monoclinic AuAsO4 (C2/c); DFT-HSE06; computed smallest direct gap: 3.794 eV
litharge (lead(II) oxide), ε_[100] = +2%, uniaxial; MN15; computed smallest direct gap: 4.757 eV [expt.: unstrained PbO (P4/nmm): smallest direct gap = 2.84 eV (300 K, optical absorption)]
tetragonal Tl4O5Te (I4/m); DFT-PBEsol; computed smallest direct gap: 0.910 eV
monoclinic Li2CdGeS3Te (Cm); GW (G0W0 from HSE06); computed smallest direct gap: 3.171 eV
orthorhombic tridymite (silica) (C222_1); HSEsol; computed smallest direct gap: 7.370 eV [expt.: SiO2 (P42/mnm): optical gap = 8.75 eV (single crystal, 290 K, optical absorption threshold)]
tetragonal Ba2HFBr2 (P-4m2); DFT-r2SCAN; computed smallest direct gap: 4.315 eV
monoclinic Ca4HfPtO8 (P2/m); mBJ; computed smallest direct gap: 2.356 eV
orthorhombic Y3NbO7 (Cmcm); DFT-PBEsol; computed smallest direct gap: 2.983 eV
orthorhombic carbon dioxide (Pbcn); GW (G0W0 from HSE06); computed smallest direct gap: 11.00 eV
CdHgSSe (P3m1), -2.4% biaxial strain in the (0001) plane, other dimensions held; DFT-HSE06; computed smallest direct gap: 0.805 eV
tetragonal scheelite bismuth vanadate, -3% axial strain along [001] at fixed cross-section; DFT-HSE06; computed smallest direct gap: 3.363 eV; hole mass (harmonic mean over directions): 1.022 m_e; energy relative to the unstrained cell: 7.173 meV/atom; uniaxial stress, positive in tension: -6.259 GPa
rhombohedral Cd3HgZnS5 (R3m); DFT-HSE06; computed smallest direct gap: 1.600 eV
monoclinic SnGeBi4Te8 (Cm), ε_[010] = +1.5%, uniaxial; r2SCAN+D3(BJ); computed smallest direct gap: 0.260 eV
rhombohedral GeI3 (R-3); HSE06+D3; computed smallest direct gap: 3.007 eV
triclinic C6H4ClN3 (P-1); HISS; computed smallest direct gap: 3.982 eV
monoclinic Cd3Hg4SSe6 (Cm); CAM-B3LYP; computed smallest direct gap: 2.769 eV